Simulation summary

MgCd3S3Se (space group Pm), neutral Cd vacancy (site 2 of 3), 32-atom cell
functional: r²SCAN
theoretical largest eigenvalue gap in the neighborhood of the Fermi level: 1.591 eV
theoretical energy of the lowest unoccupied state relative to the highest occupied state: 1.591 eV

Cs2HfF4Cl2 (space group C2/m), neutral F vacancy, 36-atom cell
functional: r²SCAN
theoretical largest eigenvalue gap in the neighborhood of the Fermi level: 4.537 eV
theoretical energy of the lowest unoccupied state relative to the highest occupied state: 1.371 eV

ordered Mg0.375Zn0.625S0.875Se0.125 (space group P3m1), neutral Mg vacancy (site 1 of 3), 48-atom host supercell
functional: r²SCAN
remark: doubtful: the moment doesn't fit the electron count, so bands are partly filled on this k-mesh
theoretical largest eigenvalue gap in the neighborhood of the Fermi level: 2.339 eV
theoretical energy of the lowest unoccupied state relative to the highest occupied state: 0.000 eV

MgS3Zn2 (space group Pmn21), Sb at the S position (next to 1 Mg and 3 Zn), substituted fraction x = 1/12
functional: r2SCAN+rVV10
theoretical largest eigenvalue gap in the neighborhood of the Fermi level: 1.634 eV
theoretical energy of the lowest unoccupied state relative to the highest occupied state: 0.000 eV

post-perovskite magnesium metagermanate (space group Cmcm), Ti at the Ge position, substituted fraction x = 1/6
functional: LDA+U
theoretical largest eigenvalue gap in the neighborhood of the Fermi level: 2.873 eV
theoretical energy of the lowest unoccupied state relative to the highest occupied state: 2.873 eV
experimental value: undoped MgGeO3 (Pbca): optical gap 5.68 eV (polycrystal, 295 K, diffuse reflectance)

silver aluminum sulfide (space group P3m1), Bi at the S position (4-fold site), 12.5% Bi substitution
functional: HSE06
theoretical largest eigenvalue gap in the neighborhood of the Fermi level: 0.323 eV
theoretical energy of the lowest unoccupied state relative to the highest occupied state: 0.000 eV
experimental value: undoped AgAlS2 (I-42d): band gap 3.13 eV (single crystal, room-temperature gap)

cesium hexachloroantimonate (space group R-3)
functional: HSE06
theoretical largest eigenvalue gap in the neighborhood of the Fermi level: 3.375 eV
theoretical energy of the lowest unoccupied state relative to the highest occupied state: 3.355 eV

Mo5S3Se7 (space group Cm)
functional: HISS
theoretical largest eigenvalue gap in the neighborhood of the Fermi level: 1.454 eV
theoretical energy of the lowest unoccupied state relative to the highest occupied state: 1.454 eV

In5Ga3Se7S (space group P1), neutral In interstitial, 32-atom cell
functional: r2SCAN+D3(BJ)
theoretical largest eigenvalue gap in the neighborhood of the Fermi level: 0.934 eV
theoretical energy of the lowest unoccupied state relative to the highest occupied state: 0.000 eV

tetragonal perovskite strontium hafnate, Ru at the Sr position, substituted fraction x = 1/6
functional: rSCAN
remark: doubtful
theoretical largest eigenvalue gap in the neighborhood of the Fermi level: 1.044 eV
experimental value: undoped SrHfO3 (cubic perovskite, Pm-3m): band gap 6.1 eV

AuNaO8S2 (space group P21/c), neutral O vacancy (site 2 of 4), 48-atom host supercell
functional: r2SCAN-L
theoretical largest eigenvalue gap in the neighborhood of the Fermi level: 2.826 eV
theoretical energy of the lowest unoccupied state relative to the highest occupied state: 1.784 eV

Cd3HgZn2Te6 (space group P1), Cl substituting for Te (site 6 of 6), 1 in 18
functional: r²SCAN
theoretical largest eigenvalue gap in the neighborhood of the Fermi level: 0.945 eV
theoretical energy of the lowest unoccupied state relative to the highest occupied state: 0.000 eV

ferroelectric lithium tantalate (space group R3c), Al at the Li position, substituted fraction x = 1/8
functional: optB88-vdW
remark: doubtful: the moment doesn't fit the electron count, so bands are partly filled on this k-mesh
theoretical largest eigenvalue gap in the neighborhood of the Fermi level: 3.684 eV
theoretical energy of the lowest unoccupied state relative to the highest occupied state: 0.000 eV
experimental value: undoped LiTaO3 (R3c): band gap 4.7 eV

AuHS (space group Aem2), neutral S-on-Au antisite, 48-atom cell
functional: LDA
remark: doubtful
theoretical largest eigenvalue gap in the neighborhood of the Fermi level: 1.747 eV

GaInSe3 (space group Cc), neutral Se vacancy (next to 1 Ga and 1 In), 30-atom host supercell
functional: r2SCAN+D4
theoretical largest eigenvalue gap in the neighborhood of the Fermi level: 1.576 eV
theoretical energy of the lowest unoccupied state relative to the highest occupied state: 1.576 eV

CaAl2S4 (space group I422)
functional: GW (G0W0@r2SCAN)
theoretical largest eigenvalue gap in the neighborhood of the Fermi level: 5.386 eV
theoretical energy of the lowest unoccupied state relative to the highest occupied state: 5.386 eV
experimental value: CaAl2S4 (Fddd): optical gap 4.83 eV (at 13 K, by optical absorption, on a single crystal)